First-principles data

ScAsSe$_2$Te, 2D sheet by revPBE (remark: doubtful) => E$_{vac}$ − E$_{CBM}$ 4.25 eV
NbHfSe2Te2 (space group P-6m2), at 3 GPa by PBE+D3(BJ) => a 3.579 Å, c-axis lattice parameter 12.68 Å, calculated density 8.079 g cm⁻³, average distance from each atom to its closest neighbor 2.716 Å, mean Hf-site bond distance (CN = 6) 2.660 Å
tetragonal Pb$_3$STe$_2$ (space group I4/mmm, no. 139), (001) plane strained biaxially by +1.6% by r²SCAN => strain perpendicular to the (001) plane -0.281 %
cubic perovskite CsGeCl$_3$ by PBEsol => electron effective mass 0.12 m0
trigonal B$_3$AlP$_3$As (space group P3m1, no. 156) by PBEsol => bulk elastic modulus 125 GPa
rhombohedral VAlO$_3$ (space group R32, no. 155), (0001) plane strained biaxially by +0.5% by AM05 (remark: doubtful: the average over energy may be far from the value at the Fermi level itself, and can even change the other way) => mean density of states in a window of roughly ±0.2 eV centred on E$_F$ 0.487 states/eV per atom
orthorhombic InGa$_3$Sb$_4$ (space group Amm2, no. 38), under 2 GPa pressure by PBE+D3 => mean atomic volume 30.1 A^3/atom
tetragonal Y$_2$ScGaN$_4$ (space group I4/mmm, no. 139) by SevenNet-l3i5 (machine-learned potential) => bulk elastic modulus 171 GPa
SnSSe, 2D sheet by HSE06@PBE (remark: doubtful) => valence band maximum below the vacuum level 6.88 eV
cubic InBi (space group F$\bar{4}$3m, no. 216), (110) plane strained biaxially by -1.6% by PET-OMat-S (machine-learned potential) => elastic strain energy 2.949 meV/atom, average in-plane stress (σ$_{xx}$ + σ$_{yy}$)/2 (tensile > 0) -0.814 GPa
IrAl3 (space group C2/m), on the lattice of NiAl3 by PBE => mean density of states in a window of roughly ±0.2 eV centred on E$_F$ 0.355 states/eV per atom
half-Heusler LiZnP, +2.25% uniaxial deformation along [110] by PBE => directionally averaged hole effective mass (harmonic mean) 0.221 m0, elastic strain energy 2.814 meV/atom, tension-positive uniaxial stress 2.618 GPa
orthorhombic CuGaSTe (space group Aem2, no. 39) by optB86b-vdW (remark: doubtful: it includes the strain energy of another functional's geometry) => E$_{form}$ -0.37 eV per atom
Pb2HfNbO6 (space group P4/mmm) by PBEsol => mean atomic volume 13.5 A^3/atom
GeZrO4 (space group P-4m2), on the lattice of HfZrO4 by PBE => average distance from each atom to its closest neighbor 2.013 Å, mean Ge-site bond distance (CN = 4) 1.996 Å
trigonal InGaAsSb (space group P3m1, no. 156), +4.5% shear deformation between [0001] and [1$\bar{1}$00] by LDA (remark: without LO-TO splitting) => highest-frequency Γ mode without LO–TO splitting 245 cm-1
cubic LaFeO$_3$ (space group Pm$\bar{3}$m, no. 221), under 3 GPa pressure by SCAN (remark: doubtful: it includes the strain energy of another functional's geometry) => enthalpy with the R$\bar{3}$c phase taken as zero 29.46 meV/atom
bazirite (BaZrSi$_3$O$_9$), (0001) plane strained biaxially by -1.5% by PBE => calculated band gap 4.91 eV
monoclinic CrSnO$_4$ (space group P2$_1$/c, no. 14) by PBE+U => mean atomic volume 15.7 A^3/atom
moissanite-6H (SiC), (0001) plane strained biaxially by +3% by PBEsol => mean atomic volume 10.9 A^3/atom; vs measured: unstrained SiC (6-layer polytype, P63mc): volume = 10.36 Å³/atom (diffraction)
Ni3Ga (space group Pm-3m), on the lattice of Ni3Si by CHGNet 0.3.0 (machine-learned potential) => bulk elastic modulus 257 GPa
GaAlN2 (space group R-3m), +1% biaxial strain in the (0001) plane by LDA => mean atomic volume 8.9 A^3/atom
tetragonal AlPS$_4$ (space group P$\bar{4}$2c, no. 112), (001) in-plane biaxial strain of +2.4%, no out-of-plane cell relaxation by PBE+D3(BJ) => frequency of the lowest Γ-point optical mode (negative values denote imaginary frequencies) 61.51 cm-1, mean clamped-ion dielectric constant 4.485, n$_∞$ (orientational average) 2.118, birefringence n$_∥$ − n$_⊥$ relative to the optic axis -0.033
monoclinic AlB$_3$N$_4$ (space group Pm, no. 6) by GFN1-xTB (tight binding) (remark: doubtful) => directionally averaged hole effective mass (harmonic mean) 1.308 m0
B2 NiAl (space group Pm$\bar{3}$m, no. 221), (001) plane strained biaxially by +0.75% by EAM (force field) => mean atomic volume 11.4 A^3/atom; vs measured: unstrained NiAl (Pm-3m): volume = 11.96 Å³/atom (diffraction)
tetragonal Ru$_2$Ni (space group P4/nmm, no. 129), (100) plane strained biaxially by -1% by r²SCAN => mean density of states in a window of roughly ±0.2 eV centred on E$_F$ 1.224 states/eV per atom, elastic strain energy 4.823 meV/atom, average in-plane stress (σ$_{xx}$ + σ$_{yy}$)/2 (tensile > 0) -5.769 GPa
rock-salt TiC (space group Fm-3m) by PBE => mean density of states in a window of roughly ±0.2 eV centred on E$_F$ 0.150 states/eV per atom, Fermi velocity averaged over the Fermi surface 5.677 10⁵ m/s
rhombohedral Sc$_2$RuFeO$_6$ (space group R3, no. 146) by LDA+U (remark: doubtful) => mean density of states in a window of roughly ±0.2 eV centred on E$_F$ 0.512 states/eV per atom, spin polarization ratio near the Fermi energy 94.42 %, largest single-site spin moment (m$_{max}$) 4.036 Bohr magnetons
LaH2F (space group P6/mmm), -0.8% uniaxial strain along [11-20] by HSE06@PBE => calculated band gap 3.21 eV
rhombohedral CaMn$_4$O$_8$ (space group R$\bar{3}$m, no. 166), (0001) in-plane biaxial strain of +1%, no out-of-plane cell relaxation by SevenNet-0 (machine-learned potential) => elastic strain energy 2.196 meV/atom, average in-plane stress (σ$_{xx}$ + σ$_{yy}$)/2 (tensile > 0) 2.566 GPa
orthorhombic TiSi$_2$O$_6$ (space group C222, no. 21), +2% uniaxial deformation along [100] by PBEsol => elastic strain energy 2.033 meV/atom, tension-positive uniaxial stress 2.140 GPa
hexagonal V$_2$RhCo$_3$ (space group P6$_3$/mmc, no. 194) by PBE => largest single-site spin moment (m$_{max}$) 0.770 Bohr magnetons